W3MoSe4Te4 [Cm], +1% axial strain in the [100] direction by r²SCAN+D3(BJ) => calculated band gap 1.04 eV
Hg3ZnSe2Te2 [Pmm2] by HSE06 hybrid DFT => calculated band gap 0.19 eV
Cs2NiBr5 [P4/mmm] by GGA-PBEsol => ΔEf -1.23 eV/atom
U2N3I3 [Pm] by r²SCAN+rVV10 (remark: doubtful) => N(E) within ~0.2 eV of EF 0.429 states/eV per atom, spin polarization near the Fermi level 58.21 %
CaAu2GeS2Se2 [C2] by PBE0 => calculated minimum direct band gap 2.850 eV
ScCuTe2 [R-3m] by r2SCAN meta-GGA => bulk modulus K 62 GPa
W4SeTe7 [Pm] by HSE06@PBE => calculated minimum direct band gap 1.214 eV
RuAg3Co2 [P3m1] by r2SCAN meta-GGA => atomic volume 14.7 Å3/atom
MgBi2O6 [P-31m] by r2SCAN meta-GGA => VRH shear modulus G 51.80 GPa, Hill-averaged Young's modulus 134.3 GPa, C11 227.8 GPa, C12 119.5 GPa, C13 63.54 GPa, C33 121.3 GPa
Cs4Ag2AsSb [Amm2] by GGA-PBEsol => ΔEf -0.37 eV/atom
Mo6C5 [C2/m] by SG4 => ΔEf -0.04 eV/atom
Cu3N [Pm-3m], +1.6% biaxial strain in the (110) plane by DFT-LDA => atomic volume 13.2 Å3/atom [experimental value: unstrained Cu3N (Pm-3m): volume = 13.87 Å³/atom (diffraction)]
Cu2ZnSiSe4 [Pmn21], P = 2 GPa by mBJ => calculated band gap 1.41 eV [experimental value: Cu2ZnSiSe4 (wurtz-stannite, Pmn21) at ambient pressure: band gap = 2.2 eV (indirect, E parallel to c, extrapolated to 0 K)]
ScTiCu2 [P4/mmm] by GGA-PBEsol => atomic volume 15.3 Å3/atom
Be2Mg3Se2Te3 [R3m], (0001) biaxial strain, ε = -1% by PET-OMat-S (machine-learned potential) => atomic volume 26.5 Å3/atom
Sc4Co2Cu [R-3m] by HSE06 hybrid DFT (remark: doubtful: it includes the strain energy of another functional's geometry) => ΔEf -0.10 eV/atom
Ti4C2PSe [P-6m2] by HSE06 hybrid DFT => calculated band gap 0.00 eV
ScIn3AlN5 [R3m] by r²SCAN+D3(BJ)-ATM (remark: doubtful) => ε∞ (isotropic average) 6.717, n∞ (orientational average) 2.592
TaV2Si6 [C222], P = 2.5 GPa by SCAN => calculated band gap 0.00 eV
Sc4AuNi2Zn [R-3m] by GGA-PBEsol => ΔEf -0.52 eV/atom
ZrFe2Sn [Fm-3m], at the lattice parameters of ZrRu2Sn by r2SCAN meta-GGA => average nearest-neighbor distance ⟨dNN⟩ 2.788 Å, mean Fe-site bond distance (CN = 8) 2.788 Å
HfPo [F-43m] by HISS+SOC => calculated band gap 0.00 eV
NiRhF6 [P312] by HSE06 hybrid DFT => calculated band gap 1.90 eV
Mn2FeCoNi2 [P3m1] by DFT-LDA => net magnetic moment μ 2.02 μB/atom
MnS [R-3m] by r²SCAN+rVV10 => hole conductivity effective mass (directional harmonic mean) 0.353 m_e, largest atomic spin magnetic moment 4.331 Bohr magnetons [experimental value: MnS (α, Fm-3m): ordered moment = 5 μB (for Mn, low temperature, neutron diffraction)]
Cr4PtPdNi2 [Cmmm], P = 10 GPa by PET-OMat-S (machine-learned potential) => bulk modulus K 289 GPa
CrMnPd6 [P4/mmm] by GGA-PBEsol => mass density 10.94 g/cm3, average nearest-neighbor distance ⟨dNN⟩ 2.701 Å, length of lattice vector a 3.844 Å, c 7.660 Å, mean Pd-site bond distance (CN = 12) 2.715 Å
PbZnSTe [I-4m2] by SevenNet-l3i5 (machine-learned potential) => atomic volume 26.4 Å3/atom
Mg6O5Se [C2/m] by HSE06 hybrid DFT => calculated band gap 4.21 eV
YTiAu6 [P1], ordered, space group P1, 50% unlike pairs by PET-OMat-S (machine-learned potential) => atomic volume 18.7 Å3/atom
Y2Co5P2 [P4/mmm], (001) plane strained biaxially by +3%, remaining dimensions unchanged by optB86b-vdW => N(E) within ~0.2 eV of EF 0.678 states/eV per atom, spin polarization near the Fermi level -30.86 %, largest atomic spin magnetic moment 0.457 Bohr magnetons
RuO2 [C2/m] by PBEsol+DMFT => maximum PM-phase persistent d-shell moment 0.647 Bohr magnetons, max. d-shell μ_inst 1.724 Bohr magnetons, m*/m_band 1.604